Calculated properties

AlW2C in P63/mmc; r2SCAN; DOS within ~0.2 eV of E_F: 0.599 states/eV per atom
HfPdRuGa in F-43m; HSE06; formation enthalpy: -0.78 eV/atom
Al3Cu5 in P3m1; HISS; theoretical bandgap: 0.00 eV
C4H3F2N in Pbca, at 1 GPa; r2SCAN+D3(BJ) (remark: doubtful); c-axis length: 12.87 Å; shortest center-to-vertex distance in the F coordination polyhedron: 1.341 Å; distance from F to its farthest first-shell neighbor: 1.345 Å; change in cell volume: -5.925 %; vs observed: C4H3F2N (Pbca): a = 5.551, b = 11.017, c = 13.597 Å (120 K, diffraction, on the paper's own axes)
C2H6IBi in Pbca; HSE06+D3; density ρ: 3.862 g/cc; mean nearest-neighbour distance: 1.402 Å; unit-cell edge length a: 6.731 Å; unit cell dimension b: 10.62 Å; c-axis length: 17.60 Å; average distance from the Bi site to its 2 nearest neighbors: 2.248 Å
Sn3ZrS7Te in P3m1; optB88-vdW; DOS within ~0.4 eV of E_F: 0.195 states/eV per atom
SnP2 in Pa-3; SevenNet-0 (machine-learned potential); shear modulus (VRH average): 20.08 GPa; modulus of elasticity (Hill average): 53.47 GPa; C11: 79.10 GPa; C12: 39.67 GPa; C44: 20.33 GPa; Voigt-Reuss-Hill Poisson ratio ν_VRH: 0.331
Cu3O2 in R-3m; LDA; DOS within ~0.2 eV of E_F: 0.856 states/eV per atom; maximum spin magnetic moment on a single atom: 0.000 μB